Ga7As5Se2Br2 (Imm2) by r²SCAN+rVV10 -> calculated direct band gap 1.41 eV
pyrite-type MgSe2 (Pa-3) by HSE -> calculated direct band gap 2.84 eV
NaMgBN2 (I-4m2) by r²SCAN -> calculated direct band gap 3.16 eV
TlSbS4 (P4/nbm) by HSE -> calculated direct band gap 1.17 eV
CdIn2S4 (cadmium thioindate) (Fd-3m) by HSE -> calculated direct band gap 2.34 eV; vs observed: smallest direct gap = 2.62 eV (spinel, 300 K, allowed transition, optical)
Cs2TlInF6 (Fm-3m) by HSE -> calculated direct band gap 5.84 eV
GaSbO4 (I41md) by HSE -> calculated direct band gap 2.94 eV, calculated density 6.60 g/cc; vs observed: GaSbO4 (rutile, P42/mnm): density = 6.54 g/cm³
LiAsSe2 (Cc) by HSE -> calculated direct band gap 1.49 eV, calculated density 4.38 g/cc, energy relative to the most stable decomposition products -4 meV atom⁻¹; vs observed: band gap = 1.06 eV (powder)
kieserite-type ZnSeO4·H2O by HSE -> calculated direct band gap 5.14 eV
CaGaTeBr3 (P3m1) by HSE -> calculated direct band gap 2.69 eV
delafossite LuAgO2 (R-3m) by r²SCAN -> calculated direct band gap 3.27 eV
I-copper tungsten sulfide by HSE06+D3 -> calculated direct band gap 2.66 eV, calculated SOC-corrected band gap 2.24 eV, calculated density 5.17 g/cc, energy relative to the most stable decomposition products 112 meV atom⁻¹; vs observed: optical gap = 2.1 eV (roughly, at an unstated temperature, by diffuse reflectance, on a powder)
LuTiNbO6 (P1) by HSE -> calculated direct band gap 4.54 eV, calculated density 6.14 g/cc
RbNa2BN2 (Immm) by HSE -> calculated direct band gap 3.08 eV
RbScSi (P4/nmm) by HSE -> calculated direct band gap 1.35 eV
scheelite-type lithium yttrium double tungstate (I-4) by HSE -> calculated direct band gap 5.42 eV